Computed values

| Crystal | Space group | Method | Result | experiment |
|---|---|---|---|---|
| Na3Li(SO4)2·6H2O | R3c | HSEsol | lattice constant a 8.345 Å; lattice constant c 29.925 Å | a = 8.44, c = 30.19 Å |
| Sm2O3 | C2/m | optB88-vdW | lattice constant a 14.289 Å; lattice constant b 3.623 Å; lattice constant c 8.889 Å; cell angle β 99.95 degrees | a = 14.16, b = 3.621, c = 8.84 Å (powder X-ray diffraction, on the paper's own axes) |
| CdCs₂Se₈Sn₃ | P2₁2₁2₁ | GGA-PBEsol | lattice constant a 7.926 Å; lattice constant b 12.592 Å; lattice constant c 18.552 Å | a = 7.934, b = 12.734, c = 18.539 Å (293 K, diffraction, on the paper's own axes) |
| full-Heusler Ni₂SnV | - | GGA-PBEsol | lattice constant a 5.971 Å | a = 6.04 Å (L2_1) |
| Cr₂O₃ | R3̄c | r²SCANh | lattice constant a 4.946 Å; lattice constant c 13.593 Å | a = 4.954, c = 13.584 Å (hexagonal) |
| Ba₃Er₂P₄S₁₆ | Pbcn | vdW-DF2 | lattice constant a 19.694 Å; lattice constant b 10.536 Å; lattice constant c 12.947 Å | a = 19.078, b = 10.241, c = 12.568 Å (293 K, diffraction, on the paper's own axes) |
| antifluorite K₂Te | - | vdW-DF3-opt2 | lattice constant a 8.095 Å | a = 8.168 Å (antifluorite) |
| grossite Al₄CaO₇ | - | AM05 | lattice constant a 12.927 Å; lattice constant b 8.921 Å; lattice constant c 5.449 Å; cell angle β 106.97 degrees | a = 12.886, b = 8.883, c = 5.442 Å (295 K, powder X-ray diffraction, on the paper's own axes) |
| C15 Fe₂Lu | Fd3̄m | r²SCAN0 | lattice constant a 7.485 Å | a = 7.218 Å (MgCu2 type) |
| alpha-BeCl₂ | Ibam | optB88-vdW | lattice constant a 5.136 Å; lattice constant b 9.688 Å; lattice constant c 5.234 Å | a = 5.285, b = 9.807, c = 5.227 Å (diffraction, on the paper's own axes) |
| Pt2Al3 | P-3m1 | rVV10 | lattice constant a 4.264 Å; lattice constant c 5.290 Å | a = 4.207, c = 5.173 Å (Ni2Al3 type, powder XRD with LaB6 standard) |
| AlC₃Ta₄ | P6₃/mmc | rVV10 | lattice constant a 3.156 Å; lattice constant c 24.352 Å | a = 3.08, c = 23.7 Å (MAX phase) |
| Cu2ZnSnS4 | I-4 | optB86b-vdW | lattice constant a 5.429 Å; lattice constant c 10.856 Å | a = 5.434, c = 10.868 Å (kesterite, powder, X-ray diffraction) |
| antifluorite Mg₂Pb | - | r²SCAN0 | lattice constant a 6.792 Å | a = 6.836 Å (300 K) |
| ClNa | - | r²SCAN+D4 | lattice constant a 5.589 Å | a = 5.64 Å (298 K) |
| orthorhombic perovskite O₃ScSm | - | GGA-PBE | lattice constant a 5.804 Å; lattice constant b 8.035 Å | a = 5.762, b = 7.967, c = 5.534 Å (diffraction, on the paper's own axes) |
| graphite (C) | P6₃/mmc | LAK | lattice constant a 2.461 Å; lattice constant c 7.022 Å | a = 2.461, c = 6.709 Å (graphite, hP4, 298 K) |
| B₄O₇Pb | Pmn2₁ | BEEF-vdW | lattice constant a 10.962 Å; lattice constant b 4.508 Å; lattice constant c 4.298 Å | a = 10.86, b = 4.463, c = 4.251 Å (293 K, diffraction, on the paper's own axes) |
| CuK₂NbS₄ | Fddd | r²SCAN+D4 | lattice constant a 5.531 Å; lattice constant b 13.062 Å; lattice constant c 22.984 Å | a = 5.585, b = 13.132, c = 23.126 Å (diffraction, on the paper's own axes) |
| Rh₃Th | Pm3̄m | HSE | lattice constant a 4.085 Å | a = 4.173 Å (diffraction) |
| B₂Fe₂O₅ | P1̄ | r²SCAN+rVV10 | lattice constant a 3.218 Å; lattice constant b 6.126 Å; lattice constant c 9.289 Å; cell angle α 104.11 degrees; cell angle β 89.96 degrees; cell angle γ 91.74 degrees | a = 3.231, b = 6.157, c = 9.355 Å (single crystal, single-crystal diffraction, on the paper's own axes) |
| Sr | Fm3̄m | BEEF-vdW | lattice constant a 6.059 Å | a = 6.08 Å (fcc) |
| rock-salt CsH | Fm-3m | RPBE | lattice constant a 6.657 Å | a = 6.39 Å (powder, 300 K) |
| La3Te4 | I-43d | GGA-PBEsol | lattice constant a 9.525 Å | a = 9.619 Å (diffraction) |
| LaPt | Cmcm | PBE0 | lattice constant a 3.972 Å; lattice constant b 11.113 Å; lattice constant c 4.606 Å | a = 3.974, b = 11.037, c = 4.558 Å (on the paper's own axes) |
| A15 GeNb₃ | - | HSE06+D3 | lattice constant a 5.047 Å | a = 5.168 Å (diffraction) |
| CdMoO₆Te | P4̄2₁m | PBE+U | lattice constant a 5.346 Å; lattice constant c 9.469 Å | a = 5.284 Å (tetragonal) |
| zinc-blende AlP | - | revTPSS | lattice constant a 5.484 Å | a = 5.45 Å (300 K) |
| GeIr | Pnma | B3LYP | lattice constant a 5.642 Å; lattice constant b 3.611 Å; lattice constant c 6.414 Å | a = 5.6, b = 3.494, c = 6.287 Å (295 K, powder X-ray diffraction, on the paper's own axes) |
| NiSnZr half-Heusler | - | GGA-PBE | lattice constant a 6.151 Å | a = 6.11 Å (half-Heusler, MgAgAs type) |
| tetragonal CsAuI3 perovskite | I4/mmm | MS2 | lattice constant a 8.252 Å; lattice constant c 12.157 Å | a = 8.284, c = 12.092 Å (297 K, diffraction) |
| alpha-NbO₂ | - | rev-vdW-DF2 | lattice constant a 13.711 Å; lattice constant c 6.028 Å | a = 13.71, c = 5.985 Å (tetragonal, superstructure cell of rutile type) |